Simulation summary

We ran PBEsol on LaRh<sub>2</sub>Cu<sub>4</sub> (I4/mmm, #139) and found that its bulk modulus is 153 GPa.

We ran PBEsol on In2NP (P3m1) (at 1.5 GPa) and found that its volume is 20 Å³ per atom.

We ran r2SCAN+D4 on K<sub>4</sub>ZnSb<sub>2</sub> (R-3m, #166) and found that its volume is 42 Å³ per atom.

When bismuth oxytelluride (Bi<sub>2</sub>O<sub>2</sub>Te) (I4/mmm, #139) (under uniaxial strain of +3% in the [001] direction) is calculated with HSE06, the volume is 20 Å³ per atom.

When In<sub>3</sub>Al<sub>3</sub>P<sub>5</sub>Bi (P3m1, #156) is calculated with HSE03, the theoretical band gap is 0.0 eV.

We ran PBEsol+DMFT on MoAl4 (I4/m) and found that its largest lasting moment of a d shell in the paramagnet is 0.193 μB, its largest instantaneous moment of a d shell is 1.714 μB and its mass enhancement of the quasiparticles is 1.101.

When LiLa2CuO2Se2 (P-4m2) is calculated with HSE06+BSE, the refractive index at 589 nm with excitons is 2.660.

When Pd<sub>2</sub>AgZn (Fm-3m, #225) is calculated with r²SCAN, the density of states within about 0.2 eV of the Fermi level is 0.193 states/eV per atom, the mean Fermi velocity is 9.509 10⁵ m/s, the Drude plasma energy (mean over directions) is 5.902 eV and the resistivity times mean free path, ρλ (mean over directions) is 16.61 10⁻¹⁶ Ω m².

When Ta2VNi (P4/mmm) is calculated with vdW-DF3-opt1, the lowest optical phonon at the zone centre (negative if imaginary) is 99.36 cm⁻¹.

When HfPbGe2O8 (Cmmm) is calculated with HSE06, the theoretical band gap is 2.5 eV.

We ran r²SCAN on cesium tellurate (Cs<sub>2</sub>TeO<sub>4</sub>) (I4/mmm, #139) (same cell size and shape as Rb<sub>2</sub>TeO<sub>4</sub>) and found that its mean distance to the nearest neighbour is 2.177 Å and its mean distance from the Cs site to its 9 nearest neighbours is 2.966 Å.

When Ta<sub>5</sub>Zr (Cmmm, #65) (same cell size and shape as Ta<sub>5</sub>Nb) is calculated with r²SCAN, the density of states within about 0.2 eV of the Fermi level is 1.397 states/eV per atom.

We ran DD-PBE0 on SrZnSb (C2/m, #12) and found that its theoretical band gap is 0.6 eV.

We ran PET-OMAD-S (machine-learned potential) on HgZn<sub>2</sub>Te<sub>3</sub> (P3m1, #156) (applied [1-100]–[11-20] shear of +1.2%) (remark: without LO-TO splitting) and found that its highest zone-center phonon is 184 cm⁻¹.

When Cd<sub>2</sub>Zn<sub>3</sub>SSe<sub>4</sub> (R3m, #160) is calculated with TASK, the hole mass (harmonic mean over directions) is 0.471 m_e.

We ran MACE-MPA-0 (machine-learned potential) on Sr<sub>2</sub>Pd<sub>3</sub> (Immm, #71) and found that its volume is 24 Å³ per atom.

We ran WC on MgNi<sub>2</sub>Al (P4/mmm, #123) (under uniaxial strain of +2.25% in the [110] direction) and found that its density of states within about 0.2 eV of the Fermi level is 0.538 states/eV per atom and its mean Fermi velocity is 4.999 10⁵ m/s.

We ran r²SCAN on Ca2FeCo3Si2P2 (C2) (+2.4% biaxial strain in the (001) plane, other dimensions held) and found that its lowest optical phonon at the zone centre (negative if imaginary) is 161.4 cm⁻¹.

When Ga<sub>4</sub>NAs<sub>3</sub> (Cm, #8) is calculated with r²SCAN, the volume is 19 Å³ per atom.

We ran M06-SX on Ga<sub>3</sub>PSb<sub>2</sub> (I-4m2, #119) (0.5 GPa) and found that its theoretical band gap is 1.0 eV.

We ran r²SCAN on Hf2Pb (I4/mcm) and found that its volume is 23 Å³ per atom.

When IrNiCu4 (P4/mmm) is calculated with PBEsol, the resistivity times mean free path, ρλ (in the basal plane) is 5.922 10⁻¹⁶ Ω m², the resistivity times mean free path, ρλ (along c) is 16.64 10⁻¹⁶ Ω m², the Poisson's ratio (Hill average) is 0.346, the longitudinal speed of sound in a polycrystal is 5.018 km/s, the transverse speed of sound in a polycrystal is 2.436 km/s and the elastic Debye temperature is 358.8 K.

When LaYPt<sub>2</sub> (Amm2, #38) (biaxial ε<sub>∥</sub> = -0.8%, (001) plane) is calculated with HISS, the volume is 24 Å³ per atom.

When MoPt2-type WPt<sub>2</sub> is calculated with r2SCAN+D3(BJ)-ATM, the volume is 15 Å³ per atom.

We ran WC on zincblende boron phosphide and found that its theoretical smallest direct gap is 3.432 eV. Experimentally, BP (F-43m) has a smallest direct gap of 4.25 eV (film, photo- and electroreflectance).

We ran PBEsol on tetragonal hafnia (applied [001]–[110] shear of +3.6%) and found that its theoretical band gap is 4.7 eV. Measurements on unstrained HfO2 (monoclinic, P21/c) find a band gap of 5.54 eV (single crystal, optical measurement quoted from earlier work).

When SrSnHgO2I2 (Cm) is calculated with PBEsol, the transverse speed of sound in a polycrystal is 1.589 km/s and the elastic Debye temperature is 181.4 K.

When HfAu<sub>2</sub>In (P4/mmm, #123) is calculated with r²SCAN, the lattice constant a is 3.242 Å, the lattice constant c is 7.447 Å, the density is 14.57 g/cm³ and the mean distance to the nearest neighbour is 2.928 Å.

We ran vdW-DF-C09 on Hg2ZnSe3 (Imm2) and found that its theoretical band gap is 0.0 eV.

When SrPtAs (P6<sub>3</sub>/mmc, #194) is calculated with r²SCAN, the phonon-limited resistivity at 300 K is 51 μΩ cm.

We ran PET-OMAD-S (machine-learned potential) on MgZn<sub>3</sub>Se<sub>3</sub>Te (Pmm2, #25) and found that its lowest optical phonon at the zone centre (negative if imaginary) is 45.34 cm⁻¹.

When MgCd<sub>4</sub>SSe<sub>4</sub> (R3m, #160) is calculated with HSE06, the electron effective mass is 0.14 electron masses.